{"compound": "SnAg2BeS4", "space_group": "I-4, tetragonal", "method": "HSE06", "calculated widest band gap in the vicinity of the Fermi level [eV]": 2.113, "calculated energy of the lowest unoccupied state relative to the highest occupied state [eV]": 2.113}
{"compound": "Hg2SiTe4", "space_group": "I-4", "system": "Zn substituting for Hg (site 2 of 2), 1 in 10", "method": "HSE06", "calculated widest band gap in the vicinity of the Fermi level [eV]": 1.355, "calculated energy of the lowest unoccupied state relative to the highest occupied state [eV]": 1.355}
{"compound": "BiMg2PO6", "space_group": "Cmcm, orthorhombic", "method": "rev-vdW-DF2", "calculated widest band gap in the vicinity of the Fermi level [eV]": 3.800, "calculated energy of the lowest unoccupied state relative to the highest occupied state [eV]": 3.800}
{"compound": "TaLi3O4", "space_group": "P2/c, monoclinic", "system": "neutral Va_Li center (site 1 of 6), 48-atom host supercell", "measured": "undoped TaLi3O4 (alloy, Fm-3m): band gap = 4.65 eV", "method": "DD-RSH-CAM", "remark": "doubtful", "calculated widest band gap in the vicinity of the Fermi level [eV]": 4.066}
{"compound": "Ag2In2SiS6", "space_group": "Cc", "measured": "band gap = 2.0 eV (monoclinic)", "method": "HISS", "calculated widest band gap in the vicinity of the Fermi level [eV]": 2.722, "calculated energy of the lowest unoccupied state relative to the highest occupied state [eV]": 2.722}
{"compound": "GaFeRbF6", "space_group": "P312, trigonal", "system": "neutral O_i center, 27-atom host supercell", "method": "CAM-B3LYP", "remark": "doubtful", "calculated widest band gap in the vicinity of the Fermi level [eV]": 2.450}
{"compound": "ScNa2KBr6", "space_group": "R3, rhombohedral", "method": "LDA", "calculated widest band gap in the vicinity of the Fermi level [eV]": 3.271, "calculated energy of the lowest unoccupied state relative to the highest occupied state [eV]": 3.271}
{"compound": "Ga3InSe4", "space_group": "P6_3mc, hexagonal", "system": "Bi_Se center (site 4 of 4), 1 of 24 replaced", "method": "r2SCAN+D3(BJ)", "calculated widest band gap in the vicinity of the Fermi level [eV]": 0.640, "calculated energy of the lowest unoccupied state relative to the highest occupied state [eV]": 0.000}
{"compound": "CdI2-type SiS2", "space_group": "P-3m1, trigonal", "method": "r2SCANh", "calculated widest band gap in the vicinity of the Fermi level [eV]": 2.359, "calculated energy of the lowest unoccupied state relative to the highest occupied state [eV]": 2.359}
{"compound": "MnCl4", "space_group": "C2/c, monoclinic", "system": "neutral Cl_i center, 30-atom host supercell", "method": "DD-RSH-CAM", "calculated widest band gap in the vicinity of the Fermi level [eV]": 1.834, "calculated energy of the lowest unoccupied state relative to the highest occupied state [eV]": 1.834, "total magnetization of the cell [μB]": 19, "maximum atom-resolved spin moment [μB]": 3.964}
{"compound": "Pt3VS4Se4", "system": "Fe_Pt center (next to 3 S and 3 Se) in a sheet, 1 of 9 replaced", "method": "HISS", "calculated widest band gap in the vicinity of the Fermi level [eV]": 0.559, "calculated energy of the lowest unoccupied state relative to the highest occupied state [eV]": 0.559, "total magnetization of the cell [μB]": 3, "maximum atom-resolved spin moment [μB]": 1.387}
{"compound": "Ag3AsS4", "space_group": "Pmn2_1, orthorhombic", "system": "Ta_Ag center (site 2 of 2), 1 of 12 replaced", "method": "HSE06", "calculated widest band gap in the vicinity of the Fermi level [eV]": 0.812, "calculated energy of the lowest unoccupied state relative to the highest occupied state [eV]": 0.665}
{"compound": "delafossite InCuO2", "space_group": "R-3m, rhombohedral", "system": "Br_O center, 1 of 14 replaced", "method": "r2SCAN", "calculated widest band gap in the vicinity of the Fermi level [eV]": 0.427, "calculated energy of the lowest unoccupied state relative to the highest occupied state [eV]": 0.000}
{"compound": "TlSbO3", "space_group": "R-3, rhombohedral", "method": "r2SCAN+SOC", "calculated widest band gap in the vicinity of the Fermi level [eV]": 2.899, "calculated energy of the lowest unoccupied state relative to the highest occupied state [eV]": 2.899}
{"compound": "Ga3InN4", "space_group": "P3m1, trigonal", "system": "neutral Va_Ga center (site 1 of 6), 48-atom host supercell", "measured": "Ga3InN4 (alloy, P63mc): band gap = 2.55 eV (film, 105 nm, 295 K, optical transmission)", "method": "HSE06", "calculated widest band gap in the vicinity of the Fermi level [eV]": 0.375, "calculated energy of the lowest unoccupied state relative to the highest occupied state [eV]": 0.368, "total magnetization of the cell [μB]": 3, "maximum atom-resolved spin moment [μB]": 0.532}
{"compound": "Al2GaP3", "space_group": "P6_3mc, hexagonal", "system": "As_P center (next to 4 Al), 1 of 18 replaced", "method": "evGW0@r2SCAN", "calculated widest band gap in the vicinity of the Fermi level [eV]": 2.362, "calculated energy of the lowest unoccupied state relative to the highest occupied state [eV]": 2.362}
{"compound": "cuprite Cu2O", "system": "Mo_Cu center, 1 of 32 replaced", "measured": "undoped Cu2O (Pn-3m): band gap = 2.0 eV (0 K)", "method": "r2SCAN+rVV10", "calculated widest band gap in the vicinity of the Fermi level [eV]": 0.287, "calculated energy of the lowest unoccupied state relative to the highest occupied state [eV]": 0.287}
{"compound": "Ag3P11", "space_group": "Cm, monoclinic", "system": "Au_Ag center (site 3 of 3), 1 of 6 replaced", "method": "optB88-vdW", "calculated widest band gap in the vicinity of the Fermi level [eV]": 0.804, "calculated energy of the lowest unoccupied state relative to the highest occupied state [eV]": 0.804}
{"compound": "Ge3S2Se", "space_group": "P2_1/m, monoclinic", "system": "P_S center (site 1 of 2), doped with 12.5% phosphorus", "method": "HSE06", "calculated widest band gap in the vicinity of the Fermi level [eV]": 0.534, "calculated energy of the lowest unoccupied state relative to the highest occupied state [eV]": 0.000}
{"compound": "Mg4STe3", "space_group": "Pmm2, orthorhombic", "system": "neutral Va_S center, 32-atom host supercell", "method": "MS1", "calculated widest band gap in the vicinity of the Fermi level [eV]": 1.927, "calculated energy of the lowest unoccupied state relative to the highest occupied state [eV]": 1.927}
{"compound": "Mg2AgF5", "space_group": "Cmcm", "system": "neutral F vacancy (site 3 of 3), 48-atom cell", "method": "HSE06", "calculated widest band gap in the vicinity of the Fermi level [eV]": 2.438, "calculated energy of the lowest unoccupied state relative to the highest occupied state [eV]": 0.904, "total magnetization of the cell [μB]": 1, "maximum atom-resolved spin moment [μB]": 0.102}
{"compound": "AuMgKSe2", "space_group": "P2/c, monoclinic", "method": "TM", "calculated widest band gap in the vicinity of the Fermi level [eV]": 2.148, "calculated energy of the lowest unoccupied state relative to the highest occupied state [eV]": 2.148}
{"compound": "PbCuYS3", "space_group": "Pnma, orthorhombic", "system": "Sn_Pb center, 1 of 8 replaced", "method": "PBEsol0", "calculated widest band gap in the vicinity of the Fermi level [eV]": 3.008, "calculated energy of the lowest unoccupied state relative to the highest occupied state [eV]": 3.008}
{"compound": "MoWSe2Te2", "space_group": "Pmm2, orthorhombic", "method": "rev-vdW-DF2", "calculated widest band gap in the vicinity of the Fermi level [eV]": 0.717, "calculated energy of the lowest unoccupied state relative to the highest occupied state [eV]": 0.717}